Computed values

optB88-vdW gives A15 Mo3Al (space group Pm-3n) a cell volume per atom of 15.3 Å³/atom.
r2SCAN+D3 predicts that C14 Os2Sc has a cell volume per atom of 16.4 Å³/atom.
DFT (r2SCAN) predicts that orthorhombic CoP has a cell volume per atom of 11.3 Å³/atom. Experiment gives CoP (Pnma) a volume of 11.66 Å³/atom (diffraction).
rev-vdW-DF2 predicts that CsErTe3Zn (space group Cmcm) has a cell volume per atom of 35.1 Å³/atom. When it is measured, the volume is 35.01 Å³/atom (153 K, diffraction).
optB88-vdW gives AlCNb2 MAX phase (space group P63/mmc) a cell volume per atom of 14.7 Å³/atom.
BLYP predicts that zincblende HgSe (space group F-43m) has a cell volume per atom of 33.0 Å³/atom. Experiment gives it a volume of 28.15 Å³/atom (diffraction).
MS2 gives vacancy-ordered double perovskite Br6Rb2Te a cell volume per atom of 35.7 Å³/atom.
optB86b-vdW predicts that Na2IrO3 (space group C2/m) has a cell volume per atom of 11.4 Å³/atom.